First-principles data

Q: What does PET-OMat-S+D3(BJ) (machine-learned potential) give for Ga4Sb3Bi (Pm)?
A: The mean atomic volume is 30 Å³ per atom.

Task: estimate the optB88-vdW result for CaLa2Hf (P-3m1).
Answer: mean atomic volume 34 Å³ per atom

Q: What does GGA-PBE give for Sn5Si9 (R3m) (ε_[11-20] = +2.4%, uniaxial)?
A: The mean atomic volume is 26 Å³ per atom.

Q: What does rev-vdW-DF2 give for TiSeTe (P-6m2) (+1.5% biaxial strain in the (0001) plane)?
A: The mean atomic volume is 25 Å³ per atom.

Q: What does MACE-MPA-0 (machine-learned potential) give for Sn3N4 (P31c)?
A: The mean atomic volume is 17 Å³ per atom.

As measured, unstrained PbSe (Fm-3m) has a volume of 28.71 Å³/atom (diffraction).
Task: estimate the GFN1-xTB (tight binding) result for rock-salt PbSe (+2% (111) biaxial strain).
Answer: mean atomic volume 26 Å³ per atom

Experiment gives SrSnO3 (Pnma) a volume of 13.07 Å³/atom (diffraction).
Task: estimate the GGA-PBE result for cubic SrSnO3 (Pm-3m).
Answer: mean atomic volume 14 Å³ per atom

As measured, SiO2 (P3221) has a volume of 12.57 Å³/atom (diffraction).
Task: estimate the PET-OMAD-S+D3(BJ) (machine-learned potential) result for α-quartz SiO2 (P3221).
Answer: mean atomic volume 12 Å³ per atom

Q: What does GGA-PBEsol give for SrCaRu2O6 (I-42m) (P = 12 GPa)?
A: The mean atomic volume is 11 Å³ per atom.

Task: estimate the WC result for Si3C5 (P-43m) (-0.75% (001) biaxial strain).
Answer: mean atomic volume 9 Å³ per atom

Task: estimate the GGA-PBEsol result for Zr2SeS (Imm2).
Answer: mean atomic volume 18 Å³ per atom

Task: estimate the AM05 result for Sr2NbZrO6 (P4/mmm).
Answer: mean atomic volume 14 Å³ per atom

Task: estimate the GGA-PBEsol result for ZrNbC2 (R-3m).
Answer: mean atomic volume 12 Å³ per atom

Q: What does rev-vdW-DF2 give for CoNbSe4 (P-6m2)?
A: The mean atomic volume is 20 Å³ per atom.

Q: What does PBE+D3(BJ) give for ZrTiN2Cl2 (Pmm2)?
A: The mean atomic volume is 18 Å³ per atom.

Task: estimate the GGA-PBE result for Ti2VCN2 (Imm2).
Answer: mean atomic volume 9 Å³ per atom